Within PBEsol, AgAuS (space group Cmcm, #63) is found to have a shear modulus (Hill average) of 12.78 GPa, a Young's modulus (Hill average) of 34.61 GPa, a Poisson's ratio (Hill average) of 0.354, a longitudinal speed of sound in a polycrystal of 2.466 km/s, a transverse speed of sound in a polycrystal of 1.171 km/s and an elastic Debye temperature of 144.5 K. Within MACE-MPA-0 (machine-learned potential), GaAl (space group R3̄m, #166) is found to have a shear modulus (Hill average) of 16.47 GPa, a Young's modulus (Hill average) of 45.86 GPa, an energy relative to the Aem2 structure of -54.47 meV/atom, a Poisson's ratio (Hill average) of 0.392, a longitudinal speed of sound in a polycrystal of 4.477 km/s and a transverse speed of sound in a polycrystal of 1.885 km/s. CoPtAl₂ (space group Fm3̄m, #225) was studied in MACE-MPA-0 (machine-learned potential), where its shear modulus (Hill average) equals 42.27 GPa, its Young's modulus (Hill average) equals 117.8 GPa, its elastic constant C11 equals 200.9 GPa, its elastic constant C12 equals 177.2 GPa, its elastic constant C44 equals 91.62 GPa and its Poisson's ratio (Hill average) equals 0.394. Within MACE-MPA-0 (machine-learned potential), ScAlN₂ (space group P4/mmm, #123) is found to have a shear modulus (Hill average) of 152.6 GPa, a Young's modulus (Hill average) of 373.1 GPa, an elastic constant C11 of 460.8 GPa, an elastic constant C12 of 77.42 GPa, an elastic constant C13 of 146.4 GPa and an elastic constant C33 of 359.9 GPa. Within PET-MAD-S 1.6 (machine-learned potential), Lu₃ScAg₄ (space group Im3̄m, #229) is found to have a shear modulus (Hill average) of 33.73 GPa, a Young's modulus (Hill average) of 87.54 GPa, an elastic constant C11 of 102.9 GPa, an elastic constant C12 of 56.63 GPa and an elastic constant C44 of 43.43 GPa. L12 AuPd₃ (space group Pm3̄m, #221) was studied in PET-OMAD-S (machine-learned potential), where its shear modulus (Hill average) equals 39.98 GPa, its Young's modulus (Hill average) equals 111.4 GPa, its elastic constant C11 equals 201.1 GPa, its elastic constant C12 equals 158.9 GPa and its elastic constant C44 equals 61.25 GPa. In the lab, CsF (Fm-3m) shows a Poisson's ratio of 0.318 (Voigt-Reuss-Hill average of Haussühl's measured elastic constants). In the lab, CsF (NaCl structure, Fm-3m) shows a shear modulus of 9.61 GPa (polycrystal, 298 K, Voigt-Reuss-Hill average of single-crystal constants, from single-crystal elastic constants) and a Young's modulus of 25.41 GPa (polycrystal, 298 K, Voigt-Reuss-Hill average of single-crystal constants, from single-crystal elastic constants). caesium fluoride (space group F4̄3m, #216) was studied in PBEsol, where its shear modulus (Hill average) equals 2.18 GPa, its Young's modulus (Hill average) equals 6.29 GPa, its energy relative to the rocksalt structure equals 64.34 meV/atom, its Poisson's ratio (Hill average) equals 0.440 and its longitudinal speed of sound in a polycrystal equals 2.352 km/s. LiAg₂In (space group Fm3̄m, #225) (on the lattice of LiAg2Ge) was studied in PET-OMat-S (machine-learned potential), where its shear modulus (Hill average) equals 24.53 GPa, its Young's modulus (Hill average) equals 67.77 GPa, its elastic constant C11 equals 106.6 GPa, its elastic constant C12 equals 89.23 GPa, its elastic constant C44 equals 47.57 GPa and its Poisson's ratio (Hill average) equals 0.381. Within PET-OMat-S (machine-learned potential), ZrTi₇N₈ (space group C2/m, #12) is found to have a shear modulus (Hill average) of 146.4 GPa and a Young's modulus (Hill average) of 371.0 GPa. Fe₃Co₈Pd (space group P2/m, #10) was studied in EAM (force field), where its shear modulus (Hill average) equals 48.13 GPa and its Young's modulus (Hill average) equals 131.2 GPa. Within MACE-MPA-0 (machine-learned potential), Ba2TiPbO6 (space group Amm2) is found to have a shear modulus (Hill average) of 48.26 GPa, a Young's modulus (Hill average) of 121.5 GPa, a Poisson's ratio (Hill average) of 0.259, a longitudinal speed of sound in a polycrystal of 4.674 km/s, a transverse speed of sound in a polycrystal of 2.665 km/s and an elastic Debye temperature of 355.3 K. Sn₂SSe (space group R3̄m, #166) (on the lattice of Pb2SSe) was studied in PBE, where its shear modulus (Hill average) equals 25.36 GPa, its Young's modulus (Hill average) equals 61.64 GPa, its elastic constant C11 equals 67.85 GPa, its elastic constant C12 equals 17.85 GPa, its elastic constant C13 equals 22.83 GPa and its elastic constant C33 equals 62.07 GPa. Within SevenNet-0 (machine-learned potential), InScO₃ (space group C2/m, #12) is found to have a shear modulus (Hill average) of 31.26 GPa and a Young's modulus (Hill average) of 86.96 GPa. ZrHfO4 (space group P-4m2) was studied in PBEsol, where its shear modulus (Hill average) equals 74.96 GPa, its Young's modulus (Hill average) equals 199.8 GPa, its elastic constant C11 equals 387.1 GPa, its elastic constant C12 equals 234.4 GPa and its elastic constant C13 equals 68.18 GPa. Within PET-OMAD-S (machine-learned potential), Hf₆CN₅ (space group C2/m, #12) is found to have a shear modulus (Hill average) of 162.6 GPa, a Young's modulus (Hill average) of 403.8 GPa, a Poisson's ratio (Hill average) of 0.242, a longitudinal speed of sound in a polycrystal of 5.869 km/s, a transverse speed of sound in a polycrystal of 3.425 km/s and an elastic Debye temperature of 500.9 K. SnSiC₂ (space group P3m1, #156) (P3m1 order with 38% unlike pairs) was studied in PET-OMat-S (machine-learned potential), where its shear modulus (Hill average) equals 118.0 GPa, its Young's modulus (Hill average) equals 283.0 GPa, its highest zone-centre vibration of the computed cell equals 858.6 cm⁻¹ and its energy relative to the P63mc order equals 7.525 meV/atom. rock-salt indium mononitride was studied in r2SCAN, where its shear modulus (Hill average) equals 109.8 GPa, its Young's modulus (Hill average) equals 275.7 GPa, its elastic constant C11 equals 297.0 GPa, its elastic constant C12 equals 133.6 GPa and its elastic constant C44 equals 133.8 GPa. cubic perovskite CsCaBr3 (space group Pm-3m) was studied in CHGNet 0.3.0 (machine-learned potential), where its shear modulus (Hill average) equals 5.69 GPa, its Young's modulus (Hill average) equals 15.43 GPa, its elastic constant C11 equals 35.27 GPa, its elastic constant C12 equals 9.02 GPa, its elastic constant C44 equals 3.00 GPa and its Poisson's ratio (Hill average) equals 0.355. Within rigid-ion Morse (force field), Sr2ZrTiO6 (space group P4/mcc) is found to have a shear modulus (Hill average) of 94.85 GPa, a Young's modulus (Hill average) of 238.1 GPa, a highest zone-centre vibration of the computed cell of 955.4 cm⁻¹, an energy relative to the I4/m order of 9.116 meV/atom, a Poisson's ratio (Hill average) of 0.255 and a longitudinal speed of sound in a polycrystal of 7.462 km/s. La₂AsF₂Cl (space group P4mm, #99) was studied in r2SCAN, where its shear modulus (Hill average) equals 34.76 GPa, its Young's modulus (Hill average) equals 90.60 GPa, its elastic constant C11 equals 132.5 GPa, its elastic constant C12 equals 43.20 GPa and its elastic constant C13 equals 57.58 GPa. TiSiC₂ (space group P3m1, #156) was studied in PBEsol, where its shear modulus (Hill average) equals 75.32 GPa, its Young's modulus (Hill average) equals 199.6 GPa, its elastic constant C11 equals 339.4 GPa, its elastic constant C12 equals 119.8 GPa and its elastic constant C13 equals 114.7 GPa. InB₂AlN₄ (space group P4̄m2, #115) was studied in MACE-MPA-0 (machine-learned potential), where its shear modulus (Hill average) equals 110.0 GPa, its Young's modulus (Hill average) equals 283.2 GPa, its elastic constant C11 equals 438.2 GPa, its elastic constant C12 equals 59.02 GPa, its elastic constant C13 equals 162.8 GPa and its elastic constant C33 equals 352.2 GPa. LaPb₃ (space group Pm3̄m, #221) was studied in PBEsol, where its shear modulus (Hill average) equals 24.38 GPa, its Young's modulus (Hill average) equals 63.85 GPa, its elastic constant C11 equals 77.21 GPa, its elastic constant C12 equals 45.21 GPa, its elastic constant C44 equals 32.34 GPa and its Poisson's ratio (Hill average) equals 0.309. SnGeSb4Te8 (space group C2/m) was studied in MACE-MPA-0 (machine-learned potential), where its shear modulus (Hill average) equals 10.68 GPa and its Young's modulus (Hill average) equals 29.31 GPa. Within PBE, CsRbZrI₆ (space group F4̄3m, #216) is found to have a shear modulus (Hill average) of 4.01 GPa, a Young's modulus (Hill average) of 10.34 GPa, an elastic constant C11 of 11.96 GPa, an elastic constant C12 of 6.29 GPa and an elastic constant C44 of 5.06 GPa. Within PET-OMAD-S (machine-learned potential), rock-salt scandium(III) nitride is found to have a shear modulus (Hill average) of 164.0 GPa, a Young's modulus (Hill average) of 383.8 GPa, an elastic constant C11 of 408.9 GPa, an elastic constant C12 of 86.37 GPa, an elastic constant C44 of 165.8 GPa and a Poisson's ratio (Hill average) of 0.170. Within LDA, wurtzite SiGe is found to have a shear modulus (Hill average) of 62.04 GPa, a Young's modulus (Hill average) of 150.0 GPa, an elastic constant C11 of 179.4 GPa, an elastic constant C12 of 46.64 GPa and an elastic constant C13 of 29.29 GPa. CdO (space group Fm-3m) (on the lattice of CaO) was studied in PBEsol, where its shear modulus (Hill average) equals 42.36 GPa, its Young's modulus (Hill average) equals 113.5 GPa, its elastic constant C11 equals 166.2 GPa, its elastic constant C12 equals 94.15 GPa, its elastic constant C44 equals 47.18 GPa and its Poisson's ratio (Hill average) equals 0.340. defect chalcopyrite cadmium indium telluride was studied in vdW-DF-cx, where its shear modulus (Hill average) equals 12.96 GPa, its Young's modulus (Hill average) equals 33.51 GPa, its elastic constant C11 equals 38.02 GPa, its elastic constant C12 equals 26.14 GPa and its elastic constant C13 equals 20.40 GPa. Within SevenNet-0 (machine-learned potential), MnFe₂Co (space group P3m1, #156) is found to have a shear modulus (Hill average) of 86.04 GPa, a Young's modulus (Hill average) of 220.5 GPa, an elastic constant C11 of 284.9 GPa, an elastic constant C12 of 143.5 GPa, an elastic constant C13 of 64.23 GPa and an elastic constant C33 of 398.0 GPa. anti-K2NiF4-type Sr₄Sb₂O was studied in SevenNet-0 (machine-learned potential), where its shear modulus (Hill average) equals 15.79 GPa, its Young's modulus (Hill average) equals 41.90 GPa, its elastic constant C11 equals 75.53 GPa, its elastic constant C12 equals 24.10 GPa, its elastic constant C13 equals 25.26 GPa and its elastic constant C33 equals 63.48 GPa. In the lab, ZrSiO4 (zircon, I41/amd) shows a shear modulus of 108.92 GPa (single crystal, 298 K, Hill average from single-crystal elastic constants, ultrasonic pulse) and a Young's modulus of 230 GPa (298 K). Within MACE-MPA-0 (machine-learned potential), zirconium(IV) silicate (space group P4̄2₁m, #113) is found to have a shear modulus (Hill average) of 121.7 GPa, a Young's modulus (Hill average) of 304.3 GPa, an elastic constant C11 of 279.9 GPa, an elastic constant C12 of 149.2 GPa, an elastic constant C13 of 126.0 GPa and an elastic constant C33 of 505.8 GPa.